Calculated properties

Task: estimate the r²SCAN result for YInS3 (space group Pnma).
Answer: volume 22.1 Å³/atom

Q: What does PBEsol give for MgAg₂Se₄ (space group I4₁/a)?
A: The formation energy is -0.27 eV/atom.

Q: What does HSE06 give for Mn₂SnSe₄ (space group Cmmm)?
A: The net magnetic moment is 0.00 μB/atom.

Q: What does HSE06 give for SnGe₆C (space group P3m1) (+0.75% uniaxial strain along [0001])?
A: The calculated band gap is 0.00 eV.

Task: estimate the TASK result for ZnHfO3 (space group R3c).
Answer: mean electron effective mass 0.46 m_e

Q: What does r²SCAN give for BaSrAl₄S₄Se₄ (space group C222) (at 2 GPa)?
A: The lattice constant a is 6.033 Å, the lattice constant b is 10.77 Å, the lattice constant c is 10.86 Å, the density is 3.656 g/cm³, the mean distance to the nearest neighbour is 2.417 Å and the shortest distance from Ba to its first shell of neighbours is 3.236 Å.

Q: What does r²SCAN give for OsAlCl₆ (space group R3̄m) (remark: not the ground state)?
A: The formation energy is -1.06 eV/atom.

Task: estimate the PBEsol result for RbK2Cu3P2 (space group R-3m).
Answer: elastic constant C33 55.14 GPa, elastic constant C44 19.12 GPa, highest zone-centre vibration of the computed cell 372.8 cm⁻¹, Poisson's ratio (Hill average) 0.281, longitudinal speed of sound in a polycrystal 3.650 km/s and transverse speed of sound in a polycrystal 2.013 km/s

Task: estimate the PBEsol result for Ga₂S₃ (space group Imm2) (-0.5% biaxial strain in the (001) plane).
Answer: volume 21.1 Å³/atom
In experiments on unstrained Ga2S3 (Cc), the volume is 21.34 Å³/atom (294 K, diffraction).

Q: What does PET-OMat-S (machine-learned potential) give for HfNbSi (space group Ima2)?
A: The bulk modulus is 157 GPa.

Q: What does PBEsol give for Zn2SiO4-III (space group Pnma) (+4.5% shear strain between [001] and [010])?
A: The lowest optical phonon at the zone centre (negative if imaginary) is 65.61 cm⁻¹.

Q: What does rMS-RPBEl give for Al₆As₅N (space group P31m)?
A: The mean electron effective mass is 0.16 m_e.

Q: What does PBEsol give for ScZrRhCu (space group F4̄3m)?
A: The volume is 16.8 Å³/atom.

Q: What does PBEsol give for HfTa₂W₃C₆ (space group P4/mmm)?
A: The formation energy is -0.31 eV/atom.

Task: estimate the LAK result for Hf₂Ta₂CN₃ (space group Pmmm).
Answer: density of states within about 0.2 eV of the Fermi level 0.317 states/eV per atom

Task: estimate the SevenNet-0 (machine-learned potential) result for MgGa₂Se₄ (space group Cmcm).
Answer: lowest optical phonon at the zone centre (negative if imaginary) -108.3 cm⁻¹

Task: estimate the r2SCAN+D3(BJ) result for BaMgPO₄F (space group C2/c) (remark: doubtful: it includes the strain energy of another functional's geometry).
Answer: formation energy -3.27 eV/atom

Q: What does SevenNet-0 (machine-learned potential) give for SrAuF5 (space group P-1)?
A: The volume is 19.1 Å³/atom.

Task: estimate the r²SCAN result for WMoSn (space group I4/mmm) (-0.5% biaxial strain in the (001) plane).
Answer: volume 18.6 Å³/atom

Task: estimate the PBEsol result for YScCu2Ga2 (space group P-3m1) (at 9 GPa) (remark: without LO-TO splitting).
Answer: highest zone-center phonon frequency 271 cm-1

Task: estimate the PET-OMat-S+D3(BJ) (machine-learned potential) result for Ga2MoWO8F2 (space group P-4m2) (+1.6% uniaxial strain along [100]).
Answer: lowest optical phonon at the zone centre (negative if imaginary) 61.14 cm⁻¹

Q: What does PBEsol give for Ta₂Mo (space group P3̄m1)?
A: The lowest optical phonon at the zone centre (negative if imaginary) is 123.0 cm⁻¹, the resistivity from phonons at 300 K (in the basal plane) is 12.44 μΩ cm, the resistivity from phonons at 300 K (along c) is 13.81 μΩ cm, the electron-phonon coupling constant λ is 0.599 and the electrons' mean free path at 300 K is 5.587 nm.

Task: estimate the HSE06 result for YIrP (space group P6̄2m).
Answer: density of states within about 0.2 eV of the Fermi level 0.308 states/eV per atom

Q: What does PBEsol+D3(BJ) give for ordered AlAs₀.₈Sb₀.₂ (space group I4̄m2) (-0.5% uniaxial strain along [001])?
A: The calculated smallest direct gap is 1.162 eV.

Q: What does HSE12s give for C₂Si₃ (space group Cm)?
A: The calculated band gap is 0.00 eV.

Task: estimate the SOGGA result for CoPdSi (space group F-43m).
Answer: density of states within about 0.2 eV of the Fermi level 0.615 states/eV per atom, mean Fermi velocity 4.444 10⁵ m/s, shear modulus (Hill average) 67.81 GPa, Young's modulus (Hill average) 182.8 GPa, elastic constant C11 337.6 GPa and elastic constant C12 131.4 GPa

Task: estimate the r²SCAN result for RhAuSn₂ (space group P3̄m1) (remark: doubtful).
Answer: mean Fermi velocity 8.670 10⁵ m/s

Task: estimate the r²SCAN result for AgS2 (space group Cc).
Answer: mean electronic relative permittivity 6.827 and long-wavelength refractive index (mean over directions) 2.613

Q: What does AFQMC give for AlSiP (space group P3m1)?
A: The cohesive energy is 4.412 eV/atom.

Q: What does HSE06 give for Pd₅Cd (space group Cmmm)?
A: The density of states within about 0.2 eV of the Fermi level is 0.623 states/eV per atom.

Q: What does PBEsol give for BaHfAu₂Ga₂ (space group P6̄m2)?
A: The elastic constant C33 is 113.2 GPa, the elastic constant C44 is 26.21 GPa, the Drude plasma energy (mean over directions) is 3.279 eV, the Drude plasma energy (in the basal plane) is 3.760 eV, the Drude plasma energy (along c) is 1.997 eV and the resistivity times mean free path, ρλ (mean over directions) is 22.44 10⁻¹⁶ Ω m².

Q: What does MACE-MPA-0 (machine-learned potential) give for Y₂N (space group R3̄m) (remark: without LO-TO splitting)?
A: The highest zone-center phonon frequency is 348 cm-1.